Simulation summary

Task: estimate the DFT (PBE) result for SnSiO4 in P-421m.
Answer: heat of formation -2.02 eV/atom

Q: What does HSE06@PBE give for a 2D slab of diboron trioxide in R-3c (4 layers)?
A: The E_vac − E_CBM is 1.87 eV.

Task: estimate the DFT (PBEsol) result for AsNaZn(100) surface in P4/nmm (6.2 Å film).
Answer: E_surf 0.59 J/m2

Q: What does DFT (PBEsol) give for As2GaIn4Sb3 in Cm?
A: The mean atomic volume is 30.7 Å³/atom.

Q: What does DFT (PBE) give for the (111) surface of C in Fd-3m (6.2 Å film, hydrogen-capped)?
A: The E_vac − E_VBM is 3.86 eV.

Task: estimate the r2SCAN meta-GGA result for Cl substituting for Se in zinc-blende HgSe in F-43m (1 in 16) (remark: doubtful).
Answer: substitution energy E_sub -0.33 eV

Q: What does DFT (PBEsol) give for a neutral Te interstitial in α-GeTe in R3m (32-atom cell)?
A: The maximum host-atom displacement is 2.807 Å.

Q: What does DFT (PBEsol) give for GeInO7ScSi in P1 (remark: doubtful)?
A: The mean bond length at the Ge site for 4-fold coordination is 1.754 Å.

Task: estimate the PET-MAD-S 1.6 (machine-learned potential) result for GePt2Si in Pmma.
Answer: mean atomic volume 15.4 Å³/atom

Q: What does DFT (PBEsol) give for pyrochlore LHO in Fd-3m?
A: The heat of formation is -3.70 eV/atom.

Q: What does PET-OMat-S (machine-learned potential) give for MnNiSeTe in P3m1?
A: The Hill-averaged shear modulus G_H is 18.40 GPa, the isotropic Young's modulus in the Voigt–Reuss–Hill (VRH) scheme is 51.13 GPa, the elastic stiffness constant C11 is 101.5 GPa, the elastic stiffness constant C12 is 61.58 GPa, the elastic stiffness constant C13 is 64.53 GPa and the elastic stiffness constant C33 is 113.0 GPa.

Task: estimate the DFT (PBEsol) result for Cd2IP(11-20) surface in P3m1 (6.5 Å film).
Answer: E_vac − E_VBM 5.42 eV

Q: What does r²SCAN+rVV10 give for Ca2Ti2O5S in Amm2?
A: The heat of formation is -3.19 eV/atom.

Task: estimate the DFT-LDA result for a neutral As vacancy in In4Sb3As in P-43m (32-atom cell, from the pure elements) (remark: doubtful: it includes the strain energy of another functional's geometry).
Answer: defect formation enthalpy ΔH_f 2.69 eV

Q: What does DFT (PBE) give for Br2ClIK4 in I4/mmm?
A: The average ε_∞ is 2.948, the polarization-averaged long-wavelength refractive index is 1.717 and the birefringence Δn (n_e − n_o) is -0.008.

Task: estimate the optB88-vdW result for a 2D slab of 2H-molybdenum(IV) telluride in P6_3/mmc (3 layers).
Answer: E_vac − E_CBM 4.08 eV
In the lab, MoTe2 (P63/mmc) shows an electron affinity of 4.14 eV (film, 5.6 nm, UPS valence edge combined with the Tauc gap).

Task: estimate the DFT (PBEsol) result for a Sb substitutional on Te (SbTe) in a sheet of MoSTe (1 in 12) (remark: doubtful).
Answer: vacuum work function 5.74 eV

Task: estimate the DFT (PBEsol) result for an In substitutional on Sn (InSn) in Pb2Se3Sn in P-3m1 (1 in 4) (remark: doubtful: it includes the strain energy of another functional's geometry).
Answer: substitution energy E_sub 0.27 eV

Q: What does SevenNet-l3i5 (machine-learned potential) give for a Br substitutional on Te (BrTe) in wurtzite magnesium telluride (under -0.5% of biaxial strain in the (0001) plane, 1 in 18)?
A: The substitution energy E_sub is -0.40 eV.

Task: estimate the r²SCAN+rVV10 result for a 2D slab of BiGeSbSe4 in R3m (1 layer) (remark: doubtful).
Answer: E_vac − E_CBM 5.70 eV

Task: estimate the DFT-LDA result for magnesium metasilicate(001) surface in C2/m (16.5 Å film).
Answer: E_vac − E_CBM 3.58 eV

Q: What does DFT (PBEsol) give for a Mn substitutional on Zn (MnZn) in SSeZn2 in P-4m2 (25% Mn)?
A: The lattice parameter along the a axis is 3.908 Å, the cell length c is 5.520 Å, the average distance from the dopant site to its 4 nearest neighbors is 2.426 Å and the atomic volume change ΔΩ/Ω_0 is 1.800 %.

Task: estimate the DFT (PBEsol) result for MnRh(110) surface in Pm-3m (6.3 Å film).
Answer: density of states within about 0.2 eV of the Fermi energy 1.216 states/eV per atom, DOS spin polarization near E_F 42.66 % and largest atomic spin magnetic moment 3.634 Bohr magnetons

Task: estimate the PBE+D3 result for CdMgTe2(11-20) surface in R3m (11.6 Å film) (remark: doubtful: it includes the strain energy of another functional's geometry).
Answer: E_surf 0.39 J/m2